r²SCAN+rVV10 gives Sc4Bi3Se in P4/mmm a magnetic moment of 0.00 Bohr magnetons per atom. r²SCAN+rVV10 predicts that Sc2SbS in Pnma, #62 has a G-modulus of 54 GPa and a Young's modulus E of 133 GPa. optB86b-vdW gives TaGa2 in Cmmm, #65 a volume of 16.1 Å³/atom. r2SCAN gives TiV2C2 in Immm, #71 a magnetic moment of 0.00 Bohr magnetons per atom. r²SCAN, from the optical spectrum gives Sc3Sn7 in Cmmm, #65 a free-carrier plasma energy of 4.15 eV. r2SCAN predicts that Ti5AlSb2 in I4/mcm, #140 has a magnetic moment of 0.00 Bohr magnetons per atom. PBEsol, with the gap widened to HSE06's gives K2CaP2O6 in C2/m, #12 an optical dielectric constant ε∞ with the gap opened to match HSE06 of 2.6 and a static permittivity εs (HSE06-corrected band gap) of 8.3. r²SCAN+rVV10 predicts that LiPt in P-6m2 has a bulk modulus B of 130 GPa. r2SCAN predicts that YCu2 in Imma has a volume of 17.6 Å³/atom. In the lab, YCu2 (Imma) shows a volume of 18.07 Å³/atom (diffraction). r²SCAN+rVV10 gives Ag2BeSnS4 in I-4, #82 a volume of 20.9 Å³/atom. PBEsol predicts that Rb3In2Sb2 in Immm, #71 (wavelength: 555, thickness: 200) has a lowest of the three principal plasma energies of 0.45 eV, a ratio of the two largest principal plasma energies (smaller/larger) of 0.98, an optical reflectance for 555 nm light of 32 %, a −ε′/ε″ (555 nm) of 0.00, a L* of 64.7 and an a* (redness/greenness) of 0.00. HSE06 predicts that Sc11Nb3O24 in P1, #1 has a calculated Eg of 4.80 eV. r²SCAN+rVV10 gives K6Mn3Br14 in P3, #143 (remark: the magnetic order is undecided) a magnetic moment of 0.57 Bohr magnetons per atom. r2SCAN predicts that a (100)-oriented surface of V2Mn3Ga in Cmmm, #65 has a work function φ of 4.60 eV. r²SCAN+U gives CaV3O8 in P2_1/m, #11 (remark: the magnetic order is undecided) a maximum local magnetic moment of 0.42 μB, a magnetization of 0.08 T and a magnetic energy difference ΔE = E_other − EFM (lowest-energy other order) of 0.0 meV per magnetic atom. r²SCAN+DMFT at 600 K, paramagnetic predicts that pyrochlore iridate Y2Ir2O7 (double counting: following, kelvin: 600) has a charge gap of the paramagnetic DMFT solution of 0.0 eV. When Y2Ir2O7 (Fd-3m) is measured, the band gap is 0.4 eV (optical conductivity at low temperature).